TiCo₂Cu in P4/mmm
functional: DFT (PBEsol)
average DOS within approximately ±0.4 eV of the Fermi level: 0.804 states/eV per atom
spin polarisation of the electronic states near the Fermi level: -49.25 %
largest atomic spin magnetic moment: 0.453 Bohr magnetons

CoNiInBi in Pmn2₁
functional: rMGGAC
average DOS within approximately ±0.4 eV of the Fermi level: 0.697 states/eV per atom

ordered TaSi₀.₅Ge₁.₅ in Amm2
functional: LDA (VWN)
average DOS within approximately ±0.4 eV of the Fermi level: 0.289 states/eV per atom

CoGe₂ (cobalt digermanide) in I4/mcm
functional: MS2
average DOS within approximately ±0.4 eV of the Fermi level: 0.427 states/eV per atom

Sc₂IrCo in Fm3̄m
functional: mBEEF
average DOS within approximately ±0.4 eV of the Fermi level: 0.391 states/eV per atom
spin polarisation of the electronic states near the Fermi level: -2.69 %
largest atomic spin magnetic moment: 1.274 Bohr magnetons

Pt₂Co in I4/mmm
functional: HSE06 hybrid DFT
average DOS within approximately ±0.4 eV of the Fermi level: 0.331 states/eV per atom
spin polarisation of the electronic states near the Fermi level: -9.15 %
largest atomic spin magnetic moment: 2.374 Bohr magnetons

SrCaMgGa₇ in Pmm2, 1/1 SL
functional: mBEEF
average DOS within approximately ±0.4 eV of the Fermi level: 0.248 states/eV per atom

Pt₂Pd₂Ni₂AlGa in Pmmm, 2/2 SL
functional: r2SCAN meta-GGA
average DOS within approximately ±0.4 eV of the Fermi level: 0.604 states/eV per atom
spin polarisation of the electronic states near the Fermi level: -53.01 %
largest atomic spin magnetic moment: 0.675 Bohr magnetons

ZrTiSiGe in Pmm2, 2/2 SL
functional: WC
average DOS within approximately ±0.4 eV of the Fermi level: 0.582 states/eV per atom

WRe4Al in F-43m
functional: AM05
average DOS within approximately ±0.4 eV of the Fermi level: 0.814 states/eV per atom

Sc₃Ru₂Fe in P4/mmm
functional: HSE06 hybrid DFT
average DOS within approximately ±0.4 eV of the Fermi level: 0.352 states/eV per atom
spin polarisation of the electronic states near the Fermi level: -6.19 %
largest atomic spin magnetic moment: 2.946 Bohr magnetons

LaCuSi in P6₃/mmc
functional: HSE06 hybrid DFT
average DOS within approximately ±0.4 eV of the Fermi level: 0.308 states/eV per atom

TiCo2AsP in P3m1, 1 + 1 superlattice
functional: AM05
remark: doubtful: the average over energy may be far from the value at the Fermi level itself, and can even change the other way
average DOS within approximately ±0.4 eV of the Fermi level: 0.813 states/eV per atom

TaNbFe in Fmmm
functional: r2SCAN meta-GGA
remark: doubtful: the average over energy may be far from the value at the Fermi level itself, and can even change the other way
average DOS within approximately ±0.4 eV of the Fermi level: 1.089 states/eV per atom

TaRh₂Ni in Amm2
functional: AM05
remark: doubtful: the average over energy may be far from the value at the Fermi level itself, and can even change the other way
average DOS within approximately ±0.4 eV of the Fermi level: 0.720 states/eV per atom

LaZrCo₂SiGe in P2/c, 2/2 SL
functional: r2SCAN meta-GGA
average DOS within approximately ±0.4 eV of the Fermi level: 0.694 states/eV per atom

MnB2 in P6/mmm
functional: r2SCAN meta-GGA
remark: not the ground state
average DOS within approximately ±0.4 eV of the Fermi level: 0.404 states/eV per atom
spin polarisation of the electronic states near the Fermi level: 46.88 %
largest atomic spin magnetic moment: 2.943 Bohr magnetons
expt.: ordered moment = 2.6 μB (powder, for Mn, neutron diffraction)

CoNi3Se2S2 in P-42m, 2 + 2 superlattice
functional: DFT (PBEsol)
average DOS within approximately ±0.4 eV of the Fermi level: 0.835 states/eV per atom
spin polarisation of the electronic states near the Fermi level: 8.45 %
largest atomic spin magnetic moment: 0.970 Bohr magnetons
magnetocrystalline anisotropy energy (positive for an easy axis): -0.014 meV per atom
K_u: -0.138 MJ/m³
m_L (most magnetic element): 0.020 Bohr magnetons

Pd₃Pt₃Cu₄ in P2/m, 1/1 SL
functional: HISS
average DOS within approximately ±0.4 eV of the Fermi level: 0.495 states/eV per atom

Ti₂Ni₃CuGa₂ in P3m1
functional: DFT-LDA
average DOS within approximately ±0.4 eV of the Fermi level: 0.600 states/eV per atom

TaSi₂ (tantalum disilicide) in Pnma
functional: HSE06 hybrid DFT
average DOS within approximately ±0.4 eV of the Fermi level: 0.282 states/eV per atom

LaNb₂Si₂C in P4/mmm
functional: DFT (PBEsol)
average DOS within approximately ±0.4 eV of the Fermi level: 0.553 states/eV per atom

TiWMn in I4mm
functional: DFT-LDA
average DOS within approximately ±0.4 eV of the Fermi level: 0.519 states/eV per atom

Nb3Sb in Pm-3n
functional: PBEsol+SOC
average DOS within approximately ±0.4 eV of the Fermi level: 0.762 states/eV per atom